DFT results

1. rhombohedral Sc3As2 (space group R-3m, No. 166): r²SCAN density 4.211 g/cm³, mean distance to the nearest neighbour 2.681 Å, lattice constant a 6.274 Å, lattice constant c 19.76 Å, mean distance from the As site to its first shell of neighbours 2.902 Å
2. monoclinic Sn5CdS6 (space group C2/m, No. 12): HSE density 5.122 g/cm³, mean distance to the nearest neighbour 2.737 Å, lattice constant a 7.116 Å, lattice constant b 12.13 Å, lattice constant c 7.146 Å, β of the conventional cell 109.3 °
3. tetragonal Ti2VC3 (space group P4/mmm, No. 123): r²SCAN density 5.215 g/cm³, mean distance to the nearest neighbour 2.107 Å, lattice constant a 3.020 Å, lattice constant c 12.76 Å, mean distance from the Ti site to its 6 nearest neighbours 2.137 Å
4. Ta4ZnC2P (space group P-6m2): r²SCAN density 12.62 g/cm³, mean distance to the nearest neighbour 2.310 Å, lattice constant a 3.212 Å, lattice constant c 12.43 Å, mean distance from the Zn site to its 12 nearest neighbours 3.023 Å
5. double perovskite Ba2ScSbO6: r²SCAN density 6.424 g/cm³, mean distance to the nearest neighbour 2.191 Å, lattice constant a 8.221 Å, mean distance from the Sc site to its 6 nearest neighbours 2.113 Å [measured: a = 8.2 Å (powder X-ray diffraction); Ba2ScSbO6 (tetragonal): density 6.54 g/cm³]
6. monoclinic Ti2CuPdAl2 (space group C2/m, No. 12): r²SCAN density 5.861 g/cm³, mean distance to the nearest neighbour 2.633 Å, lattice constant a 8.568 Å, lattice constant b 5.121 Å, lattice constant c 5.073 Å, β of the conventional cell 125.5 °
7. Cu2Al2SeS3 (space group Pm): r²SCAN density 3.033 g/cm³, mean distance to the nearest neighbour 2.195 Å, lattice constant a 5.702 Å, lattice constant b 5.975 Å, lattice constant c 5.727 Å, β of the conventional cell 91.69 °
8. orthorhombic NiZnGe (space group Imma, No. 74): r²SCAN density 7.359 g/cm³, mean distance to the nearest neighbour 2.438 Å, lattice constant a 5.296 Å, lattice constant b 5.718 Å, lattice constant c 5.863 Å, mean distance from the Ge site to its 10 nearest neighbours 2.663 Å
9. monoclinic Y4ScAlN6 (space group C2/m, No. 12): HSE density 5.412 g/cm³, mean distance to the nearest neighbour 2.272 Å, lattice constant a 5.813 Å, lattice constant b 9.933 Å, lattice constant c 5.812 Å, β of the conventional cell 110.7 °
10. Hf2Sb (space group Fmmm): r²SCAN density 12.11 g/cm³, mean distance to the nearest neighbour 2.898 Å, mean distance from Hf to its 5 nearest neighbours 2.938 Å
11. monoclinic Zr2SnSe5Te (space group Cm, No. 8): r²SCAN+D3(BJ) density 5.564 g/cm³, mean distance to the nearest neighbour 2.680 Å, lattice constant a 14.47 Å, lattice constant b 3.844 Å, lattice constant c 9.155 Å, β of the conventional cell 105.1 °
12. trigonal B2Al4AsSb5 (space group P3m1, No. 156): r²SCAN density 4.575 g/cm³, mean distance to the nearest neighbour 2.437 Å, lattice constant a 4.091 Å, lattice constant c 20.37 Å, mean distance from the B site to its 4 nearest neighbours 2.420 Å